Calculated properties

We ran DFT-r2SCAN on LaLuNb2O8 [Cm] (-1% biaxial strain in the (001) plane) (remark: without LO-TO splitting) and found that its highest Γ-point phonon frequency is 863 cm-1. When GaCuBaGe2 [I-4m2, no. 119] is calculated with PET-MAD-S 1.6 (machine-learned potential) (remark: without LO-TO splitting), the highest Γ-point phonon frequency is 202 cm-1. When diamond-cubic Ge [Fd-3m] is calculated with PET-OMAD-S (machine-learned potential) (remark: without LO-TO splitting), the highest Γ-point phonon frequency is 284 cm-1. In the lab, it shows a highest zone-centre phonon of 301 cm⁻¹ (Raman spectroscopy). We ran DFT-HSE06 on Ni5SiAs [P4/mmm] (-0.5% uniaxial strain along [001]) (remark: without LO-TO splitting) and found that its highest Γ-point phonon frequency is 326 cm-1. When AlZn2 [Cmmm, no. 65] is calculated with DFT-r2SCAN (remark: without LO-TO splitting), the highest Γ-point phonon frequency is 267 cm-1. When CaCu2Ga3 [P6/mmm] is calculated with DFT-PBEsol (remark: without LO-TO splitting), the highest Γ-point phonon frequency is 259 cm-1. When hcp Ag (under biaxial strain of +2% in the (11-20) plane) is calculated with DFT (LDA) (remark: without LO-TO splitting), the highest Γ-point phonon frequency is 180 cm-1. When NiSrBr6 [R-3m, no. 166] is calculated with PET-MAD-S 1.6 (machine-learned potential) (remark: without LO-TO splitting), the highest Γ-point phonon frequency is 274 cm-1. We ran DFT-PBEsol on Ga4InBP6 [P3m1, no. 156] (remark: without LO-TO splitting) and found that its highest Γ-point phonon frequency is 717 cm-1. When Ga4NAs2Sb [I-4, no. 82] is calculated with DFT-r2SCAN (remark: without LO-TO splitting), the highest Γ-point phonon frequency is 512 cm-1. When MnCr2 [Cmcm, no. 63] (under biaxial strain of -0.8% in the (010) plane) is calculated with DFT-r2SCAN (remark: without LO-TO splitting), the highest Γ-point phonon frequency is 338 cm-1. We ran PET-OMat-S (machine-learned potential) on ordered ScTe0.5Se0.5 [P63/mmc, no. 194] (remark: without LO-TO splitting) and found that its highest Γ-point phonon frequency is 248 cm-1. When PtFrF6 [R-3m, no. 166] (under biaxial strain of -1% in the (0001) plane) is calculated with PET-MAD-S 1.6 (machine-learned potential) (remark: doubtful: it relaxed to a cell whose proportions differ from the given one's by over 8%; without LO-TO splitting), the highest Γ-point phonon frequency is 631 cm-1. When chalcopyrite MgGeAs2 (P = 1.5 GPa) is calculated with DFT-r2SCAN (remark: without LO-TO splitting), the highest Γ-point phonon frequency is 304 cm-1. We ran DFT-r2SCAN on Al2SiS [I-42d] (remark: without LO-TO splitting) and found that its highest Γ-point phonon frequency is 477 cm-1. When BaFe2PAs [I4mm] (+0.75% uniaxial strain along [100]) is calculated with PET-OMat-S (machine-learned potential) (remark: without LO-TO splitting), the highest Γ-point phonon frequency is 399 cm-1.